NaTe2O6 (space group #227) by MACE-MPA-0 (machine-learned potential) -> lowest zone-center optical phonon frequency (negative if imaginary) -48.10 cm^-1
TiZrPb2O6 (space group #99) by PBEsol (remark: without LO-TO splitting) -> highest-frequency Γ mode without LO–TO splitting 764 cm^-1
SiGe (space group #156) by LDA -> atomic volume 20.6 Å³/atom
Sn2In4Au3 (space group #156) by r²SCAN -> E_form -0.23 eV per atom
AgW3Ta (space group #8), +2% uniaxial deformation along [001], cell otherwise fixed by r²SCAN+rVV10 (remark: doubtful: the average over energy may be far from the value at the Fermi level itself, and can even change the other way) -> density of states within about 0.2 eV of the Fermi energy 0.631 states/eV per atom
BaSrHf2O6 (space group Fm-3m), -3.6% biaxial strain in the (001) plane by HSE06@PBE -> theoretical bandgap 5.38 eV
Ag2LiGe (space group #225) by PBE -> ρ_calc 7.376 g cm⁻³, average nearest-neighbour interatomic distance 2.785 Å, lattice parameter along the a axis 6.431 Å, mean distance between the germanium site and the 8 closest atoms 2.785 Å [observed: a = 6.326 Å (diffraction)]
InBi8LiTe14 (space group #10) by GFN1-xTB (tight binding) -> atomic volume 28.9 Å³/atom